crystal & symmetry & system & method & remark & result & observed \\
\hline
delta′-dititanium nitride & - & - & LDA (VWN) & - & density of states at the Fermi energy 0.407 states/eV per atom & - \\
trigonal MgZn$_3$O$_4$ & P3m1 & - & HSE06@PBE & - & calculated electronic band gap 2.88 eV & Mg0.25Zn0.75O (alloy, wurtzite, P63mc): band gap 3.8 eV (film, 300 K, optical absorption) \\
Hf2Fe3Si & P63/mmc & - & PBE & - & net magnetic moment μ 0.67 μB per atom & - \\
WMoPt3Al7 & P312 & - & PBE & - & density of states within about 0.4 eV of the Fermi energy 0.444 states/eV per atom & - \\
tetragonal RhNiAl$_2$ & P4/mmm & -1.2% uniaxial strain parallel to [001] & MACE-MPA-0 (machine-learned potential) & - & atomic volume 12.8 Å³ per atom & - \\
wurtzite boron arsenide & P6$_3$mc & - & PBE & - & a-axis lattice constant 3.389 Å; c-axis lattice parameter 5.608 Å; calculated density 5.103 g/cm3; ⟨d$_{NN}$⟩ 2.080 Å & BAs (zincblende, F-43m): density 5.22 g/cm³ (300 K) \\
cubic InFeO$_3$ & Pm$\bar{3}$m & - & PBEsol & - & atomic volume 10.4 Å³ per atom & InFeO3 (P63/mmc): volume 11.67 Å³/atom (296 K, diffraction) \\
orthorhombic InCuO & Aem2 & -0.5% uniaxial strain parallel to [100] & PBEsol & - & atomic volume 16.5 Å³ per atom & - \\
alpha-Sn & Fd-3m & - & GFN1-xTB (tight binding) & - & hardness (Vickers, empirical estimate) 2.697 GPa; longitudinal sound speed in the polycrystalline material 3.798 km/s; transverse elastic wave velocity in the polycrystal 1.766 km/s; Debye temperature derived from elastic moduli 182.0 K & Debye temperature 210 K (gray, calorimetric, low-temperature limit); Sn (I41/amd): Knoop hardness 6.8 kgf/mm² (10 g load, mechanically polished), longitudinal speed of sound 3320 m/s (298 K, rolled), transverse speed of sound 1.61 km/s \\
hexagonal Cs$_6$CuAgO$_2$ & P$\bar{6}$m2 & - & LDA & - & calculated electronic band gap 1.45 eV & - \\
Zn4Hg2SeSTe4 & C2 & - & LDA & doubtful: it includes the strain energy of another functional's geometry & E$_{form}$ -0.35 eV/atom & - \\
monoclinic SiBr$_3$ (hexabromodisilane) & C2/m & shear strain of +1.12% between the [100] and [010] directions & r²SCAN+D3(BJ) & without LO-TO splitting & highest optical phonon frequency at Γ 554 cm-1 & - \\